First-principles data

layered perovskite Sr2MoO4 [I4/mmm], at 2 GPa by PBE -> atomic volume 14.3 A^3/atom
Mg1 O2 Zn1 [P3m1], -3% biaxial strain in the (10-10) plane by vdW-DF-cx -> atomic volume 9.3 A^3/atom
In2 O6 Pb1 Zr1 [R32], at 4.5 GPa by PBE -> atomic volume 13.5 A^3/atom
Ge1 Ni2 Pt2 Si3 [Pm], at 2.5 GPa by PET-MAD-S 1.6 (machine-learned potential) -> atomic volume 13.7 A^3/atom
Mg1 S1 Se1 Zn1 [P3m1] by PET-OMat-S (machine-learned potential) -> atomic volume 23.4 A^3/atom
HfGeN2 [C2/m] by r2SCAN -> atomic volume 13.3 A^3/atom
HfTi2C3 [P-3m1] by MACE-MPA-0 (machine-learned potential) -> atomic volume 11.0 A^3/atom
Pb1 Se2 Zn1 [R-3m] by PET-OMAD-S (machine-learned potential) -> atomic volume 22.9 A^3/atom
TaNbC2 [P-6m2] by SevenNet-0 (machine-learned potential) -> atomic volume 13.3 A^3/atom
Ag3 Ni3 Sn2 [Pm] by PET-OMat-S (machine-learned potential) -> atomic volume 16.2 A^3/atom
Co1 Dy1 Si4 [Pbam] by PBE -> atomic volume 17.4 A^3/atom
cubic perovskite KCdF3 by r2SCAN+D4 -> atomic volume 16.9 A^3/atom [experiment: KCdF3 (Pnma): volume 16.13 Å³/atom (diffraction)]
Al2 Rh1 [P4/mmm] by MACE-MPA-0 (machine-learned potential) -> atomic volume 16.8 A^3/atom
O5 Rb2 Sn2 [P4/mmm] by PBE -> atomic volume 17.5 A^3/atom
Cd4 Se1 Te3 [Pmm2] by Stillinger-Weber (force field) -> atomic volume 32.3 A^3/atom
O5 P1 W1 [Pnma] by PET-OMAD-S (machine-learned potential) -> atomic volume 14.2 A^3/atom [experiment: O5 P1 W1 (Pna21): volume 13.67 Å³/atom (diffraction)]
H1 N1 Ni2 [P-4m2], at 16 GPa by PBEsol -> atomic volume 7.5 A^3/atom
fcc Ni by PET-OMat-S (machine-learned potential) -> atomic volume 10.8 A^3/atom [experiment: volume 10.94 Å³/atom (293 K, diffraction)]
Co2 Ni3 Si10 [R-3m], +0.5% uniaxial strain along [0001] by LDA -> atomic volume 12.5 A^3/atom
TiNbN2 [P4/mmm], -2.4% biaxial strain in the (001) plane by optB86b-vdW -> atomic volume 9.8 A^3/atom
Cd1 S1 Te5 Zn5 [P3m1] by Stillinger-Weber (force field) -> atomic volume 27.6 A^3/atom
A15 Mo3Ga [Pm-3n] by PET-OMat-S (machine-learned potential) -> atomic volume 15.2 A^3/atom [experiment: volume 15.11 Å³/atom (300 K, diffraction)]
Hf1 O1 S3 Sn1 [Cm], +1.2% uniaxial strain along [010] by PET-OMat-S (machine-learned potential) -> atomic volume 21.5 A^3/atom
Nb1 P1 [I41md], +1% biaxial strain in the (001) plane by PBEsol -> atomic volume 15.7 A^3/atom